Co2Ni3Cu2 (space group Cm), +1.6% uniaxial strain along [001] | PBEsol | lattice constant a: 8.166 Å | lattice constant b: 2.445 Å | lattice constant c: 7.546 Å | density: 9.338 g/cm³ | mean distance to the nearest neighbour: 2.433 Å | shortest distance from Cu to its first shell of neighbours: 2.440 Å
Fe3Co3PtNi5 (space group Pm) | PET-OMat-S (machine-learned potential) | volume: 11.5 Å³/atom
cubic BaZrO3, -2.25% biaxial (001) strain at constant perpendicular cell length | PBE (remark: without LO-TO splitting) | highest zone-center phonon: 546 cm-1 [measured: unstrained BaZrO3 (cubic perovskite, Pm-3m): highest zone-centre phonon 520 cm⁻¹ (ceramic, IR spectroscopy)]
Bi2Te2Se (space group R-3m), -4.5% biaxial (0001) strain at constant perpendicular cell length | SevenNet-0+D3(BJ) (machine-learned potential) | energy relative to the unstrained cell: 42.68 meV/atom | mean in-plane stress, positive in tension: -5.380 GPa
WMoO5 (space group I4mm) | PBE | formation energy: -1.87 eV/atom
MnFeBr4, sheet, ε_yy = +4%, other strain components zero, y in-plane and ⊥ shortest lattice vector | r²SCAN | electron affinity: 4.70 eV
Pd3Cd3Sb2 (space group Pm), +3% biaxial (010) strain at constant perpendicular cell length | PBEsol | density of states at the Fermi level: 0.448 states/eV per atom | energy relative to the unstrained cell: 18.10 meV/atom | mean in-plane stress, positive in tension: 4.647 GPa
Ba2Hf2Se3Te3 (space group P-6m2), at 1 GPa | SevenNet-l3i5 (machine-learned potential) | volume: 31.5 Å³/atom
V6FeNi (space group Pm-3) | SevenNet-l3i5 (machine-learned potential) | formation energy: -0.20 eV/atom
GeHfO4 (space group P63mc) | r2SCAN+D3(BJ) (remark: without LO-TO splitting) | highest zone-center phonon: 1038 cm-1
W4N3 (space group I4/mmm) | PBEsol | volume: 10.9 Å³/atom
Li2IrO3 (space group C2/m), +1% uniaxial strain along [001] | HSE06@PBE (remark: doubtful: the step to a band edge, which was taken from another method's bands, may not hold here) | theoretical band gap: 1.69 eV
polar orthorhombic ZrO2 | r²SCAN | longest distance from Zr to its first shell of neighbours: 2.265 Å
MnSe (space group P63/mmc) | PBEsol (remark: not the ground state) | volume: 17.3 Å³/atom [measured: MnSe (P63mc): volume 24.70 Å³/atom (diffraction)]
In2Ga5As2Sb5 (space group Cm) | PET-OMat-S (machine-learned potential) | formation energy: -0.15 eV/atom
ScInAlN3 (space group P3m1), uniaxial [11-20] strain of +1.5% | r²SCAN | mean transverse strain: -0.350 %
InGaSe2, sheet | PBE (remark: doubtful) | electron affinity: 4.45 eV
CdMnO3 (space group I4/mcm) | RPBE | magnetic moment: 0.00 μB/atom
Sn2Si3Ge5 (space group I-4m2), -2.4% biaxial strain in the (001) plane | vdW-DF | theoretical band gap: 0.00 eV
PdNiSi2 (space group Pmn21) | r2SCAN+rVV10 | formation energy: -0.46 eV/atom
CsAuCuCl3 (space group Ama2) | PBE+D4 | formation energy: -0.87 eV/atom
Na3Au2 (space group P4/mmm), external pressure of 2 GPa | SCAN | density of states within about 0.2 eV of the Fermi level: 0.202 states/eV per atom
SnSi2Ge3 (space group P3m1), -2.4% (11-20) biaxial strain | GFN1-xTB (tight binding) | volume: 24.0 Å³/atom
Sn2Mo2S7Se (space group P3m1) | PBE+D3(BJ) | formation energy: -0.48 eV/atom